{"compound": "RbMoReO7", "space_group": "Cmc21", "method": "r²SCAN+U+rVV10", "net magnetic moment μ [Bohr magnetons per atom]": 0.0}
{"compound": "KCu2PS4", "space_group": "Pbcm", "system": "(001) surface", "method": "DFT-r2SCAN", "specific surface energy [J/m^2]": 0.2}
{"compound": "BaCuN", "space_group": "No. 15", "method": "DFT-HSE06", "theoretical band gap [eV]": 0.6}
{"compound": "CuMg8Hg2MoTe12", "space_group": "No. 1", "method": "r²SCAN+rVV10", "atomic volume [Å^3/atom]": 33}
{"compound": "Zr2W3Re", "space_group": "No. 166", "system": "(01-15) facet", "method": "DFT-r2SCAN", "workfunction [eV]": 4.0}
{"compound": "CdF2·2H2O", "space_group": "No. 20", "method": "r²SCAN+rVV10", "net magnetic moment μ [Bohr magnetons per atom]": 0.0}
{"compound": "BaMgZnSe3", "space_group": "Cmcm", "method": "DFT-HSE06", "theoretical band gap [eV]": 2.7}
{"compound": "GaAl2P3", "space_group": "Cmc21", "method": "DFT-r2SCAN", "G [GPa]": 52, "Young's modulus of elasticity [GPa]": 131}
{"compound": "Ni3Al2Si3", "space_group": "No. 129", "method": "DFT-r2SCAN", "ρ_calc [g/cm^3]": 5.04, "E_compound − E_competing phases [meV/atom]": 30, "atomisation energy per atom [eV atom⁻¹]": 4.89, "density of states at the Fermi level [per eV per atom]": 0.23}
{"compound": "LiBeVO4", "space_group": "I-4", "system": "gap: HSE06, wavelength: 589, thickness: 500", "method": "r²SCAN+U with independent particles and HSE06's gap, at long wavelengths", "static refractive index in the independent-particle approximation": 1.90, "zero-frequency birefringence at the independent-particle level": 0.045}
{"compound": "Mg6TiO8", "space_group": "Fm-3m", "system": "(311) surface", "method": "DFT-r2SCAN", "adsorption energy of intact H2 (r²SCAN) [eV]": -0.20}
{"compound": "LaPdNH2", "space_group": "No. 123", "system": "face: (0 0 1)", "method": "DFT-r2SCAN", "surface energy weighted by Wulff facet area fractions [J/m^2]": 0.97, "largest {hkl} Wulff area fraction [%]": 43, "flatness of the Wulff construction": 1.03, "degree of elongation of the equilibrium particle shape": 1, "degree of sphericity of the equilibrium crystal habit": 0.93, "formation energy of a 5-nanometer particle [eV atom⁻¹]": -0.586}
{"compound": "Pd2Pt2Cu5Au11", "space_group": "No. 123", "method": "DFT-r2SCAN", "formation energy per atom [eV atom⁻¹]": -0.1}
{"compound": "LiMo2Al2B2", "space_group": "No. 65", "method": "DFT-r2SCAN", "formation energy per atom [eV atom⁻¹]": -0.4}
{"compound": "gamma-GeSe", "method": "optB86b-vdW", "net magnetic moment μ [Bohr magnetons per atom]": 0.0}
{"compound": "NaFeAs2O7", "space_group": "No. 14", "method": "r²SCAN+U", "ρ_calc [g/cm^3]": 3.99, "E_compound − E_competing phases [meV/atom]": -9}
{"compound": "Be3GeTe5", "space_group": "P1", "method": "r²SCAN+rVV10", "G [GPa]": 31, "Young's modulus of elasticity [GPa]": 75}
{"compound": "PbCdBr4", "space_group": "No. 13", "method": "r²SCAN+U, scaled to measurement", "Mn²⁺ emission energy (r2SCAN+U) [eV]": 2.00}
{"compound": "Ca3BeCdAs2S2", "space_group": "No. 166", "method": "DFT-HSE06", "theoretical band gap [eV]": 1.3}
{"compound": "cubic Cu2O(SeO3)", "method": "r²SCAN+U", "net magnetic moment μ [Bohr magnetons per atom]": 0.1, "experiment": "net moment = 0.143 μB/atom (at 2 K, by SQUID magnetometry, on a single crystal)"}
{"compound": "Tl2Se", "space_group": "No. 164", "method": "r²SCAN+rVV10", "formation energy per atom [eV atom⁻¹]": -0.4, "experiment": "Tl2Se (phase not stated): formation enthalpy = -94.1 kJ/mol (298.15 K)"}
{"compound": "PaCN", "space_group": "No. 12", "system": "isolated Cu impurity", "method": "DFT-r2SCAN", "enthalpy of dissolution per Cu atom [eV]": 2.11, "copper solution energy E_sol at saturation [eV]": 2.11, "V(cell with one Cu solute) − V(pristine cell) [Å^3]": 2.6, "heat of solution at saturation minus that from the element [eV]": 0.00}
{"compound": "Zr4Ta4N11", "space_group": "No. 2", "system": "He at an interstitial site (He(i))", "method": "DFT-r2SCAN", "remark": "in a cell of 19 atoms", "binding energy of an extra helium atom to the host lattice [eV]": -0.24, "relaxation volume Ω_rel of an interstitial helium atom [Å^3]": 1.5}
{"compound": "RuAl2", "space_group": "I4/mmm", "method": "DFT-r2SCAN", "net magnetic moment μ [Bohr magnetons per atom]": 0.0}